Simulation summary

| formula | space group | system | theory | remark | result | lab value |
|---|---|---|---|---|---|---|
| OV⁰ in 3C-SiC at (0, 0, −1)% strain | - | - | VASP (PBE, k-mesh) | - | zero-phonon line 1.060 eV; Huang–Rhys parameter S 1.24; Stark dipole moment along z -1.10 D | - |
| Ba4NTe2Cl | No. 99 | - | r2SCAN+rVV10 | - | mass density 4.79 g cm⁻³; energy above the lowest-energy combination of other phases 131 meV/atom; cohesive energy of the solid 4.26 eV atom⁻¹ | - |
| PbAlF7 | Imma | - | HSE06 | - | calculated band gap 5.47 eV | - |
| wolframite-type magnesium tungsten oxide | No. 13 | ion: Cu, by: interstitial | the learned potential PET-MAD (on structures that it relaxed and DFT didn't) | - | ML-potential diffusion barrier for interstitial Cu 0.39 eV; MLFF-predicted migration energy Em for 3D diffusion of Cu_i 1.22 eV | - |
| Be3SrO4 | No. 190 | - | GW (G0W0 from r2SCAN) | - | calculated band gap 6.78 eV | - |
| Cr3Si-type AlMo3(2 2 1) surface | - | - | r²SCAN | - | surface energy γ 3.24 J m⁻² | - |
| Cu–0.09% Zr with a grain size of 200 nm and Σ5(310) grain boundaries | - | - | Our DFT code (PBE) with saddles | - | intragranular solute content Xg 0.033 at%; E_segr -1.63 eV; log10 lifetime (h) 6.40 | - |
| Au on Pd(100) at +2% strain, at 300 K and 0.01 ML/s | - | - | PBE hop and exchange barriers with kinetic Monte Carlo | - | atoms exchanged into the seed 0.0 % | - |
| Cu3Ca4P3(0001) surface | No. 160 | - | PET-MAD | - | ETS for N2 dissociation (relaxed and evaluated with an ML potential) 1.77 eV; ΔE_ads of undissociated N2 (relaxed and computed with an ML potential) -1.07 eV; dissociative adsorption energy of N2 with fragments on neighboring sites, relaxed and evaluated with a machine-learned potential 1.71 eV | - |
| Pd2Y5Sb | No. 140 | H_{i} | r²SCAN | - | binding energy Eb of one inserted H atom 1.07 eV; volume change on inserting one H atom 0.7 Å³; Δμ_tot of the cell upon incorporation of a single H atom 0.00 Bohr magnetons | - |
| Ga3IrSc3Ge2 | No. 189 | H_{i} | r²SCAN | - | binding energy Eb of one inserted H atom -0.79 eV; volume change on inserting one H atom 2.6 Å³; Δμ_tot of the cell upon incorporation of a single H atom 0.00 Bohr magnetons | - |
| Rh3Pr2Ge5 | No. 72 | - | r²SCAN | - | mean atomic volume 18.5 A^3/atom | - |
| cubic (3C) C drift region of thickness 10 µm and dopant density 2 × 10^15 cm^-3 | - | - | Band-to-band tunnelling model with HSE06 gap and PBE momentum matrix elements | an upper limit | log10(J_tunnel) at VBR -20 A/cm² | - |
| VNa3O3S | No. 161 | - | r²SCAN | - | separation between the self-trapped electron level and the bottom of the conduction band 1.58 eV; electron self-trapping energy 0.69 eV; depth of the small electron polaron state localised on vanadium 1.58 eV | - |
| Rb2SiF6 | Fm-3m | - | r²SCAN | - | magnetization M 0.00 μB/atom | - |
| wurtzite BeTe | P63mc | - | HSE06 | - | magnetization M 0.00 μB/atom | - |
| BeSrS2 | No. 122 | - | r²SCAN | - | calculated band gap 3.03 eV | - |
| CaCu5-type Cu5Eu | - | - | r²SCAN | - | max. atomic moment 6.73 Bohr magnetons; magnetisation μ0M 0.93 T; spin polarization ratio at the Fermi energy (absolute value) 22 %; min(E_non-FM) − EFM 15 meV per magnetic atom | ordered moment 7 μB (single crystal, for Eu, 2 K, saturation magnetisation), saturation moment per atom 1.167 μB (single crystal, 2 K, saturation magnetisation) |
| AlGaAs2 layer with thickness d = 0.5 µm and doping N = 5·10¹⁶ cm⁻³ | - | - | VASP (mBJ) | - | VBR 21.6 V; log10(J_tunnel) at VBR -19.8 A/cm²; ionization threshold energy for electrons 3.13 eV; electron drift velocity vd at breakdown 0.558 10⁷ cm/s | - |
| Cu on Cu(100) at +2% strain, at 635 K and 100 ML/s | - | - | PBE hop and exchange barriers with kinetic Monte Carlo | - | atoms exchanged into the seed 0.0 % | - |
| NaTmF4 | I41/amd | - | HSE06 | 4f levels left out | calculated smallest direct gap 9.42 eV | - |
| 0.5 µm GaAs film with a doping density of 1 × 10^15 cm^-3 | - | - | VASP (PBE) | - | VBR 13.7 V; log10(J_tunnel) at VBR 3.33 A/cm²; electron drift velocity vd at breakdown 0.553 10⁷ cm/s; field at which the hole impact ionization coefficient reaches 10⁴ cm⁻¹ 0.215 MV/cm | - |
| H–Ge2Si2–CN at ε = +3% and ps = 1.45×10¹³ cm⁻² | - | - | Our DFT code (LDA, rigid bands) | - | bandgap Stark shift 19 meV | - |
| GaPd2 | No. 62 | - | r²SCAN | - | E_f -0.64 eV atom⁻¹ | formation enthalpy -193.2 kJ/mol (powder, direct synthesis calorimetry) |
| α-elemental tin | - | - | PBE | - | mass density 5.35 g cm⁻³; energy above the lowest-energy combination of other phases 0 meV/atom; cohesive energy of the solid 3.17 eV atom⁻¹; N(EF) 0.08 per eV per atom | density 5.75 g/cm³ (gray tin), cohesive energy 72 kcal/mol, or 3.12 eV per atom (grey tin, diamond structure, enthalpy of atomisation at 298 K) |
| V2MgSr3O9 | No. 164 | compare: mixture | PBEsol | - | band gap calculated with the PBEsol functional 1.26 eV | - |
| ordered ZnZr0.5Ti0.5N2 | No. 6 | - | r²SCAN | - | magnetization M 0.00 μB/atom | - |
| AgLiF6 | No. 148 | - | r²SCAN | - | electronic dielectric permittivity εel (r2SCAN meta-GGA) 3.56 | - |
| Cs4Mo3O12H2 | No. 1 | - | DD-r2SCANH with spin-orbit coupling | - | offset of the lowest direct gap above the band gap computed with DD-r²SCANH 0.07 eV | - |
| ThCr2Si2-type Rh2BaAs2 | - | - | r²SCAN | - | E_f -0.94 eV atom⁻¹ | - |
| boehmite (aluminum oxide hydroxide) | No. 36 | - | HSE06 | - | calculated band gap 7.24 eV | - |
| Si: silicon with 1 C, 2 O and 2 H added, structure 07babc | - | - | Our DFT code (PBEsol) | - | energy relative to the starting structure -0.61 eV | - |